DFT results

orthorhombic MgP2O6 [C222, #21] | HSE06 | magnetic moment 0.00 μ_B/atom
monoclinic Li8Pd9Pb3 [C2/m, #12] | PBE | magnetic moment 0.00 μ_B/atom
monoclinic CaBeIrO5 [C2/c, #15] | r²SCAN | magnetic moment 0.00 μ_B/atom
orthorhombic U2MoB6 [Pbam, #55] | r²SCAN | magnetic moment 0.00 μ_B/atom
monoclinic Mn2I3F [C2, #5] | r²SCAN+U+rVV10 | magnetic moment 0.00 μ_B/atom
rhombohedral MgMnO3 [R-3, #148] | r²SCAN | magnetic moment 0.00 μ_B/atom
monoclinic Na3Ru2O6 [Cm, #8] | r²SCAN | magnetic moment 0.00 μ_B/atom
K2O [C2/m] | HSE06 | magnetic moment 0.00 μ_B/atom
triclinic Ni2Mn5O12 [P-1, #2] | PBE | magnetic moment 0.00 μ_B/atom
orthorhombic CaHfMoO6 [P2_12_12, #18] | r²SCAN+rVV10 | magnetic moment 0.00 μ_B/atom
rhombohedral FeCr2S4 [R-3m, #166] | PBE | magnetic moment 0.29 μ_B/atom [expt.: FeCr2S4 (normal spinel, Fd-3m): saturation moment per atom = 0.2686 μB (single crystal, 4.2 K, SQUID magnetometry)]
monoclinic Li2NiRhO4 [P2/m, #10] | r²SCAN | magnetic moment 0.12 μ_B/atom
cubic Y4Se3 [Pm-3m, #221] | r²SCAN | magnetic moment 0.00 μ_B/atom
Ti2CoAu2 [I4/mmm] | r²SCAN | magnetic moment 0.00 μ_B/atom
monoclinic CsUNbO6 [P2_1/c, #14] | r²SCAN | magnetic moment 0.00 μ_B/atom
tetragonal PdPtAu [P4/nmm, #129] | r²SCAN | magnetic moment 0.21 μ_B/atom